Simulation summary

PBEsol+D3 predicts that the (11-20) surface of hexagonal La2O2S (space group P-3m1) (6.0 Å film) (remark: doubtful: it includes the strain energy of another functional's geometry) has a specific surface energy of 1.30 J/m^2.
DFT-r2SCAN gives a (110)-oriented surface of antifluorite lithium selenide (space group Fm-3m, No. 225) (12.8 Å film) a specific surface energy of 0.51 J/m^2.
DFT-r2SCAN gives SnSi2Ge3N8 (space group Pm) an effective mass of electrons of 0.31 mₑ.
DFT-r2SCAN gives neutral V_Ge (site 1 of 7) in ordered Ge0.875Sn0.125 (space group Pmn21, No. 31) (32-atom cell, Ge-rich) (remark: doubtful) a formation energy of 1.88 eV.
MACE-MPA-0 (machine-learned potential) gives a (110)-oriented surface of NiPtGeSi (space group P4mm, No. 99) (7.0 Å film) a specific surface energy of 0.78 J/m^2.
DFT (LDA) gives a (11-20)-oriented surface of ordered PbS0.6Te0.4 (space group R-3m, No. 166) (4.3 Å film) an ionization potential (IP) of 5.04 eV.
DFT-PBEsol predicts that a (10-10)-oriented surface of Ni2Ge (dinickel germanide) (space group P63/mmc, No. 194) (10.3 Å film) has a mean NN distance of 2.345 angstrom, a slab thickness between the outermost nuclei of 9.248 angstrom and a smallest interatomic separation of 2.224 angstrom.
DFT-PBE gives Zn_Al (site 4 of 5) in Al7Cd (space group P2/m, No. 10) (7.14% Zn) a density of states N(E) averaged over approximately EF ± 0.4 eV of 0.396 states/eV per atom.
r2SCAN+D3(BJ)-ATM predicts that a (10-10)-oriented surface of LaYO3 (lanthanum yttrium oxide) (space group R32, No. 155) (5.2 Å film) has a calculated bandgap energy of 2.70 eV.
PBE+D3(BJ) predicts that vanadium incorporated on the Mo sublattice in ordered W0.5Mo0.5S2 (space group P-6m2, No. 187) (11.1% V) has a calculated maximum gap around the Fermi energy of 0.778 eV and a calculated gap between the highest occupied and lowest unoccupied levels of 0.000 eV. When undoped W0.5Mo0.5S2 (alloy, P63/mmc) is measured, the band gap is 1.4 eV (photoluminescence at ambient conditions).
PBE+D3(BJ) gives an isolated sheet of HgI2-type zinc chloride (3 layers) a mean NN distance of 2.288 angstrom, a vertical distance between the top and bottom atoms of 13.63 angstrom and an average interlayer spacing of 5.430 angstrom.
RPBE gives NiPd2Co (space group Pmm2, No. 25) a magnetic moment per atom of 0.80 μB per atom.